In the lab, LiGaTe2 (I-42d) shows a band gap of 2.31 eV (chalcopyrite). We ran HSE06 on chalcopyrite lithium gallium ditelluride (based on the r²SCAN-rVV10 crystal structure) and found that its computed bandgap is 2.5 eV.

We ran vdW-DF-cx on alpha-quartz-type gallium(III) arsenate (P3_121) and found that its bulk modulus is 34 GPa.

As measured, YVO4 (I41/amd) has a highest zone-centre phonon of 890 cm⁻¹ (spontaneous Raman). We ran PBEsol, harmonic, on the crystal relaxed again in that on YVO4 (I41/amd) (remark: without LO-TO splitting) and found that its maximum zone-center phonon frequency (no LO-TO splitting) is 900 cm-1.

As measured, NbSn0.3333 (alloy, Pm-3n) has a formation enthalpy of -21.59 kJ/mol (298 K, Knudsen effusion mass spectrometry at high temperature). We ran HSE06+D3 on A15 Nb3Sn (Pm-3n) and found that its formation energy is -0.3 eV/atom.

In experiments on CsCu2I3 (Cmcm), a = 10.548, b = 13.172, c = 6.097 Å (diffraction, on the paper's own axes). We ran B3LYP on CsCu2I3 (Cmcm) (remark: it relaxed far from the starting structure) and found that its lattice constant a is 11.420 Å, its b is 14.785 Å and its unit cell dimension c is 5.952 Å.

In experiments on Cs2SnI6 (Fm-3m), the volume is 43.67 Å³/atom (293 K, diffraction). When dicesium tin hexaiodide double perovskite is calculated with LAK, the cell volume per atom is 46 A^3/atom.

Measurements on CuTe (Pmmn) find a formation enthalpy of -6 kcal/mol (298 K). We ran revPBE+D3 on orthorhombic cupric telluride and found that its formation energy is 0.0 eV/atom.

In experiments on BiPS4 (Ibca), a = 10.601, b = 11.112, c = 19.661 Å (diffraction, on the paper's own axes). When BiPS4 (bismuth tetrathiophosphate) (Ibca) is calculated with BLYP, the lattice constant a is 11.828 Å, the b is 11.102 Å and the unit cell dimension c is 21.158 Å.

When rhombohedral perovskite cesium trichlorogermanate is calculated with LAK, the formation energy is -1.6 eV/atom.

We ran optB88-vdW on the cerium osmium phosphide CeOs4P12 (Im-3) and found that its cell volume per atom is 16 A^3/atom.

Experiment gives PbCO3 (Pnma) a band gap of 4.4 eV. When cerussite (lead(II) carbonate) is calculated with BEEF-vdW, the computed bandgap is 3.4 eV.

When titanite-type CaSi2O5 (C2/c) is calculated with revPBE+D3, the elastic tensor component C33 is 357 GPa, the elastic tensor component C44 is 21.9 GPa and the elastic tensor component C66 is 89.0 GPa.